First-principles data

FePd2Pt [Fmmm]
functional: EAM (force field)
mean atomic volume: 14 Å³ per atom

BaGa2SeSTe2 [Ama2]
functional: r2SCAN
remark: doubtful: two programs disagree under PBEsol
mean nearest-neighbour (NN) distance of sulfur for a coordination number of 2: 2.308 angstrom

gallium(III) phosphide [I4/m], at 1 GPa
functional: HSE06
calculated band gap E_g: 0.0 eV
lab value: GaP (sphalerite, F-43m) at ambient pressure: band gap = 2.24 eV (298 K)

BaCaIn2AsP [C2/m]
functional: r2SCAN+SOC
calculated smallest valence-to-conduction band gap at the same k-point: 0.501 eV

SiN2 [Pa-3], +2.4% biaxial strain in the (001) plane
functional: LDA
mean atomic volume: 7 Å³ per atom

Sn2GeSTe2 [P3m1]
functional: r2SCAN
remark: without LO-TO splitting
highest optical phonon frequency at Γ: 205 1/cm

Sr3Ca3GeO8 [C2/m], -1.5% biaxial strain in the (001) plane
functional: r2SCAN+D3(BJ)
mean atomic volume: 15 Å³ per atom

CsIrTe2 [R-3m]
functional: SevenNet-l3i5 (machine-learned potential)
c44: 16.70 GPa
Poisson's ratio (Voigt–Reuss–Hill average): 0.333
longitudinal acoustic velocity (polycrystalline average): 3.050 km s⁻¹
S-wave velocity of the polycrystalline material: 1.527 km s⁻¹
elastic-constant Debye temperature T_D: 162.2 K

Hf2Sn3S10 [P-3m1]
functional: HSE06+D3(BJ)
calculated band gap E_g: 2.0 eV

Sr3AsSb [Pmmn]
functional: PBEsol
orientationally averaged effective hole mass (harmonic average): 0.810 m_0
G_H: 20.74 GPa
Hill-averaged Young's modulus: 51.96 GPa
Poisson's ratio (Voigt–Reuss–Hill average): 0.253
longitudinal acoustic velocity (polycrystalline average): 3.759 km s⁻¹

zinc silicon arsenide [R3m], at 6 GPa
functional: HSE12
remark: without LO-TO splitting
highest optical phonon frequency at Γ: 498 1/cm

NbPO5 [P4/nmm], -0.8% biaxial strain in the (100) plane
functional: HSE06
calculated smallest valence-to-conduction band gap at the same k-point: 5.313 eV
strain energy: 1.107 meV/atom
⟨σ_∥⟩ (tension positive): -1.847 GPa

Rh3Zn [Pmmm]
functional: r2SCAN
mean atomic volume: 14 Å³ per atom

TiMoCN [R-3m], lattice parameters set to TiNbCN values
functional: r2SCAN
calculated band gap E_g: 0.0 eV

silicon phosphide [C2/m], +1.5% uniaxial deformation along [010]
functional: r2SCAN+D4
mean atomic volume: 21 Å³ per atom
lab value: unstrained SiP (Cmc21): volume = 20.64 Å³/atom (293 K, diffraction)

NbSnS2Se2 [P-3m1], biaxial ε_∥ = -1.2%, (0001) plane
functional: HSE06+D3(BJ)
lowest zone-centre optic mode frequency (negative when imaginary): 37.64 1/cm